Simulation summary

[GGA-PBEsol] monoclinic AuPd8Ge2 (C2/m, no. 12): density of states within about 0.4 eV of the Fermi level = 0.486 states/eV per atom
[GGA-PBEsol] monoclinic TaYN2O (P21/c, no. 14): mean distance from the Y site to its 7 nearest neighbours = 2.500 Å
[HSE] rhombohedral OsLiF6 (R-3, no. 148): energy of formation = -2.2 eV per atom
[r²SCAN] rock-salt chromium monocarbide (remark: doubtful): volume = 9 Å³ per atom
[PET-OMat-S (machine-learned potential)] Co2Pd3Mn4 (C2/m): bulk modulus = 77 GPa
[DD-r²SCANH] orthorhombic Al2BAs3 (Imm2, no. 44), +0.75% shear strain between [001] and [100]: calculated smallest direct gap = 1.814 eV
[r²SCAN+rVV10] hexagonal Ni7Pt (P-6m2, no. 187), -1.2% biaxial strain in the (0001) plane: net moment = 0.7 μB per atom
[PET-OMAD-S (machine-learned potential)] tetragonal Sn2InPd12 (I4/m, no. 87): energy of formation = -0.4 eV per atom
[HSE] orthorhombic ordered YSi0.5Ge0.5 (Amm2, no. 38) (remark: doubtful: it includes the strain energy of another functional's geometry): energy of formation = -1.0 eV per atom
[LDA] 1T-titanium diselenide (P-3m1, no. 164), +1.5% uniaxial strain along [11-20]: density of states within about 0.2 eV of the Fermi level = 0.323 states/eV per atom, mean Fermi velocity = 3.997 10⁵ m/s, energy relative to the unstrained cell = 1.551 meV/atom, uniaxial stress, positive in tension = 1.654 GPa
[HSE] chalcostibite copper antimony disulfide (Pnma, no. 62), -2.4% uniaxial strain along [010]: calculated smallest direct gap = 1.925 eV, energy relative to the unstrained cell = 3.385 meV/atom, uniaxial stress, positive in tension = -2.091 GPa [expt.: unstrained CuSbS2 (Pnma): smallest direct gap 1.6 eV (300 K, optical absorption)]
[SevenNet-l3i5 (machine-learned potential)] rhombohedral lead metastannate (PbSnO3) (R-3, no. 148), +3% uniaxial strain along [1-100]: energy relative to the unstrained cell = 4.582 meV/atom, uniaxial stress, positive in tension = 2.838 GPa
[r²SCAN+D3(BJ)] CdI2-type zirconium diselenide: calculated band gap = 0.6 eV [expt.: band gap 1.2 eV (1T)]
[PBE0] orthorhombic Cr2OSBr2 (Pmmn, no. 59), at 1 GPa: calculated band gap = 2.9 eV
[HSE] trigonal HgPb5Se3Te3 (P3m1, no. 156): calculated smallest direct gap = 1.053 eV
[GGA-PBEsol] NaGaAsH (P63mc): lowest optical phonon at the zone centre (negative if imaginary) = 47.97 cm⁻¹
[r²SCAN] monoclinic HgAg2Yb3Ge3 (Cm, no. 8) (remark: doubtful: the average over energy may be far from the value at the Fermi level itself, and can even change the other way): density of states within about 0.4 eV of the Fermi level = 4.456 states/eV per atom
[mBEEF] tetragonal CdIn2ZnF6 (P4/mmm, no. 123), at 3 GPa: calculated band gap = 3.3 eV
[rev-vdW-DF2] orthorhombic ZnCu2CdO4 (Pmmm, no. 47): volume = 12 Å³ per atom
[GGA-PBEsol] orthorhombic ordered YP0.2As0.8 (Immm, no. 71), +2.4% biaxial strain in the (001) plane: density of states within about 0.2 eV of the Fermi level = 0.116 states/eV per atom, energy relative to the unstrained cell = 13.24 meV/atom, mean in-plane stress, positive in tension = 3.783 GPa
[r²SCAN] cubic SnHgSrBa (F-43m, no. 216): energy of formation = -0.7 eV per atom
[GGA-PBEsol] tetragonal Ag3Ti5 (P4/mmm, no. 123): bulk modulus = 121 GPa
[GGA-PBEsol] hexagonal SnMn2 (P-62m, no. 189), spins ferromagnetic: volume = 16 Å³ per atom [expt.: SnMn2 (P63/mmc): volume 15.23 Å³/atom (diffraction)]
[r²SCAN] cubic CoLu (Pm-3m, no. 221): energy of formation = -0.2 eV per atom
[PBEsol+DMFT] monoclinic TiCr2Te2Se2 (Cm, no. 8), -1% uniaxial strain along [100]: largest lasting moment of a d shell in the paramagnet = 3.674 μB, largest instantaneous moment of a d shell = 3.853 μB
[r²SCAN] monoclinic Ga7P2As3Sb2 (Cm, no. 8), at 1 GPa: onset of strong absorption (10 per μm) = 2.130 eV, reflectance at 589 nm = 38.36 %, refractive index at 589 nm = 4.207, extinction coefficient at 589 nm = 0.434, refractive index at 193 nm = 1.222, extinction coefficient at 193 nm = 2.682
[PET-OMat-S (machine-learned potential)] tetragonal Pb2Cu2Ce (I4/mmm, no. 139): energy of formation = -0.1 eV per atom
[r²SCAN] ZrSnPt2S8 (C2/m), on the lattice of TiSnPt2S8: mean distance to the nearest neighbour = 2.430 Å, mean distance from the Zr site to its 6 nearest neighbours = 2.557 Å
[r²SCAN] cubic Ge7C (P-43m, no. 215): volume = 20 Å³ per atom
[GGA-PBEsol] tetragonal aluminum sulfide (Al2S3) (I41md, no. 109): hole mass (harmonic mean over directions) = 0.761 m_e, shear modulus (Hill average) = 19.29 GPa, Young's modulus (Hill average) = 47.91 GPa, elastic constant C11 = 78.63 GPa, elastic constant C12 = 11.16 GPa
[mBJ] Ag2Bi2ZrO4Se2 (I4/mmm), +1.5% biaxial strain in the (001) plane: mean electron mass = 0.28 electron masses
[SevenNet-0 (machine-learned potential)] rhombohedral Sc2NaSbO6 (R3, no. 146): volume = 13 Å³ per atom